With r2SCAN meta-GGA, we obtain for tetragonal Nb12TiTa2 (I4/m) (-1.5% [001] uniaxial strain) an average volume per atom of 17.9 A^3/atom.
With PET-OMat-S (machine-learned potential), we obtain for tetragonal Pd4Fe3Si (I4/mmm) (remark: not the ground state) an average volume per atom of 13.8 A^3/atom.
Calculations on LaZnGa (P63mc) with PET-MAD-S 1.6 (machine-learned potential) yield an average volume per atom of 23.3 A^3/atom.
Calculations on monoclinic Cu2SiS3 (Cc) (pressure: 5 GPa) with DFT (PBEsol) yield an average volume per atom of 16.3 A^3/atom.
Calculations on RbPbCl3 (R-3) (+1.6% biaxial strain in the (11-20) plane) with SevenNet-0+D3(BJ) (machine-learned potential) yield an average volume per atom of 35.0 A^3/atom.
Calculations on L10 NiFe (P4/mmm) (pressure: 4 GPa) with DFT (PBEsol) yield an average volume per atom of 10.5 A^3/atom. Experiment gives NiFe (P4/mmm) at ambient pressure a volume of 11.49 Å³/atom (diffraction).
With r2SCAN meta-GGA, we obtain for monoclinic Ta3Mg2O8 (C2/m) an average volume per atom of 11.8 A^3/atom.
With vdW-DF-cx, we obtain for orthorhombic ZnPd (Pmmn) an average volume per atom of 14.0 A^3/atom. Experiment gives ZnPd (P4/mmm) a volume of 14.06 Å³/atom (diffraction).